DFT results

At the DFT-PBEsol level, AuAgTe4 (P2/c) (-1.5% biaxial strain in the (100) plane) shows a cell parameter a of 8.918 Å, a length of lattice vector b of 4.301 Å, a c of 9.953 Å, a ρ_calc of 8.542 g cm⁻³, an average nearest-neighbor distance of 2.702 Å and a minimum first-shell distance around Ag of 2.734 Å. When AuAgTe4 (P2/c) is measured, b = 4.478 Å (X-ray structure refinement, on the paper's own axes). When unstrained AuAgTe4 (P2/c) is measured, the density is 8.1 g/cm³.
At the DFT-PBEsol level, CoB (Pnma) (-1% [100] uniaxial strain) shows a cell parameter a of 5.027 Å, a length of lattice vector b of 3.060 Å, a c of 3.895 Å, a ρ_calc of 7.732 g cm⁻³, an average nearest-neighbor distance of 1.952 Å and a minimum first-shell distance around Co of 2.052 Å. Measurements on CoB (Pnma) find a = 5.243, b = 3.037, c = 3.948 Å (diffraction, on the paper's own axes). Measurements on unstrained CoB (Pnma) find a density of 7.25 g/cm³ (single crystal, 291 K, specific gravity).
According to DFT-PBEsol, CoNi3Ge2Si2 (Pm) has a cell parameter a of 5.287 Å, a length of lattice vector b of 3.260 Å, a c of 5.730 Å, a ρ_calc of 7.337 g cm⁻³, an average nearest-neighbor distance of 2.288 Å and a ∠(a, c) of the conventional cell of 90.16 degrees.
At the PBE+U level, Na4CuMnF8 (P4/mmm) shows a cell parameter a of 4.122 Å and a c of 11.83 Å.
At the rev-vdW-DF2 level, SnCd3Se2Te2 (P4mm) (+1% isotropic strain within the (001) plane) shows a cell parameter a of 4.269 Å, a c of 11.86 Å, a ρ_calc of 6.677 g cm⁻³, an average nearest-neighbor distance of 2.876 Å, a minimum first-shell distance around Se of 2.821 Å and a longest Se bond length in the first coordination shell of 3.019 Å.
At the PBE+D3(BJ) level, NiPS3 (C2/m) (+0.5% [100] uniaxial strain) shows a cell parameter a of 5.777 Å, a length of lattice vector b of 9.948 Å, a c of 6.447 Å, a ρ_calc of 3.488 g cm⁻³, an average nearest-neighbor distance of 2.113 Å and a minimum first-shell distance around S of 2.039 Å. In experiments on NiPS3 (monoclinic layered, C2/m), a = 5.816, b = 10.074, c = 6.621 Å (single crystal, 293 K, single-crystal XRD, on the paper's own axes).
According to DFT-PBEsol, SrCd2As2 (P-3m1) has a cell parameter a of 4.441 Å, a c of 7.337 Å, a ρ_calc of 6.125 g cm⁻³, an average nearest-neighbor distance of 2.797 Å, a minimum first-shell distance around As of 2.710 Å and a longest As bond length in the first coordination shell of 3.146 Å. Experimentally, it has a = 4.46, c = 7.42 Å.
According to DFT-r2SCAN, In7AlP7As (Pm) (+1% isotropic strain within the (001) plane) has a cell parameter a of 7.266 Å, a length of lattice vector b of 4.195 Å, a c of 13.71 Å, a ρ_calc of 4.533 g cm⁻³, an average nearest-neighbor distance of 2.520 Å and a minimum first-shell distance around In of 2.536 Å.
According to DFT-PBE, Sn3SiO8 (Cmmm) (+3% isotropic strain within the (100) plane) has a cell parameter a of 6.516 Å, a length of lattice vector b of 6.812 Å, a c of 6.400 Å, a ρ_calc of 5.988 g cm⁻³, an average nearest-neighbor distance of 1.946 Å and a minimum first-shell distance around O of 1.854 Å.
According to DFT-PBEsol, wurtzite LiCl (-2.4% isotropic strain within the (0001) plane) has a cell parameter a of 3.789 Å, a c of 6.323 Å, a ρ_calc of 1.791 g cm⁻³, an average nearest-neighbor distance of 2.332 Å, a minimum first-shell distance around Li of 2.332 Å and a longest Li bond length in the first coordination shell of 2.352 Å. In experiments on LiCl (P63mc), a = 3.852, c = 6.118 Å (film, 223 K, powder X-ray diffraction). In experiments on unstrained LiCl (NaCl structure, Fm-3m), the density is 2.074 g/cm³.
According to DFT-PBEsol, CSi5N8 (I-4) has a cell parameter a of 6.370 Å, a c of 6.163 Å, a ρ_calc of 3.513 g cm⁻³, an average nearest-neighbor distance of 1.646 Å, a minimum first-shell distance around C of 1.531 Å and a longest C bond length in the first coordination shell of 1.531 Å.
At the DFT-r2SCAN level, Cd2Hg2SeTe3 (R3m) (-0.75% isotropic strain within the (0001) plane) shows a cell parameter a of 4.547 Å, a c of 44.95 Å, a ρ_calc of 6.732 g cm⁻³, an average nearest-neighbor distance of 2.765 Å, a minimum first-shell distance around Te of 2.814 Å and a longest Te bond length in the first coordination shell of 2.841 Å.
According to DFT-PBEsol, zinc-blende CdS has a cell parameter a of 5.826 Å, a ρ_calc of 4.854 g cm⁻³ and an average nearest-neighbor distance of 2.523 Å. As measured, it has a = 5.82 Å (zincblende, 300 K) and a density of 4.82 g/cm³ (cubic).
At the DFT-PBE level, InGaSTe (Pm) (+2.4% isotropic strain within the (001) plane) shows a cell parameter a of 6.256 Å, a length of lattice vector b of 4.191 Å, a c of 9.724 Å, a ρ_calc of 4.484 g cm⁻³, an average nearest-neighbor distance of 2.559 Å and a minimum first-shell distance around Ga of 2.390 Å.
At the DFT-PBEsol level, AgTlTe (Pnma) shows a cell parameter a of 8.581 Å, a length of lattice vector b of 4.829 Å, a c of 7.768 Å, a ρ_calc of 9.076 g cm⁻³ and an average nearest-neighbor distance of 2.936 Å. Experimentally, AgTlTe (Pnma) has a = 8.775, b = 4.867, c = 7.763 Å (diffraction, on the paper's own axes).
According to DFT-r2SCAN, InBP2 (P-4m2) (+4.5% isotropic strain within the (001) plane) has a cell parameter a of 3.755 Å, a c of 10.72 Å, a ρ_calc of 4.123 g cm⁻³, an average nearest-neighbor distance of 2.270 Å, a minimum first-shell distance around In of 2.481 Å and a longest In bond length in the first coordination shell of 2.507 Å.
According to DFT-PBEsol, a 2D form of In2TeSe has a cell parameter a of 4.145 Å, an average nearest-neighbor distance of 2.734 Å, a vertical distance between the top and bottom atoms of 5.441 Å, a minimum first-shell distance around Te of 2.807 Å and a longest Te bond length in the first coordination shell of 2.807 Å.
According to DFT-PBEsol, NbWMo2 (Pm) has a cell parameter a of 5.477 Å, a length of lattice vector b of 4.480 Å, a c of 5.492 Å, a ρ_calc of 12.24 g cm⁻³, an average nearest-neighbor distance of 2.730 Å and a ∠(a, c) of the conventional cell of 109.4 degrees.
At the DFT-r2SCAN level, ZrTi3Si8 (Amm2) (+0.8% uniaxial strain along [010]) shows a cell parameter a of 7.162 Å, a length of lattice vector b of 3.603 Å, a c of 13.88 Å, a ρ_calc of 4.261 g cm⁻³, an average nearest-neighbor distance of 2.507 Å and a minimum first-shell distance around Ti of 2.589 Å.
At the PBE+D3(BJ) level, SbNbTe4 (P-6m2) (pressurized to 4 GPa) shows a cell parameter a of 3.556 Å, a c of 13.81 Å, a ρ_calc of 7.961 g cm⁻³, an average nearest-neighbor distance of 2.894 Å, a minimum first-shell distance around Sb of 3.021 Å and a longest Sb bond length in the first coordination shell of 3.021 Å.
At the DFT-PBE level, Ge3Sn3Si2 (Cm) shows a cell parameter a of 10.55 Å, a length of lattice vector b of 4.258 Å, a c of 10.30 Å, a ρ_calc of 4.521 g cm⁻³, an average nearest-neighbor distance of 2.525 Å and a ∠(a, c) of the conventional cell of 90.03 degrees.
According to DFT-PBEsol, GeSiC2 (R3m) (-0.5% biaxial strain in the (11-20) plane) has a cell parameter a of 3.145 Å, a c of 15.38 Å, a ρ_calc of 4.701 g cm⁻³, an average nearest-neighbor distance of 1.897 Å, a minimum first-shell distance around Ge of 1.940 Å and a longest Ge bond length in the first coordination shell of 1.980 Å.
At the PBE+D3(BJ) level, Ta2Mo2S5Se3 (Pm) (-0.5% isotropic strain within the (001) plane) shows a cell parameter a of 5.644 Å, a length of lattice vector b of 3.261 Å, a c of 12.27 Å, a ρ_calc of 6.995 g cm⁻³, an average nearest-neighbor distance of 2.452 Å and a minimum first-shell distance around Mo of 2.414 Å.
At the DFT-PBEsol level, Au3In (Pmmn) shows a cell parameter a of 4.707 Å, a length of lattice vector b of 5.911 Å, a c of 5.144 Å, a ρ_calc of 16.38 g cm⁻³, an average nearest-neighbor distance of 2.905 Å and a minimum first-shell distance around In of 2.902 Å. When Au3In (Pmmn) is measured, a = 4.746, b = 5.864, c = 5.168 Å (diffraction, on the paper's own axes).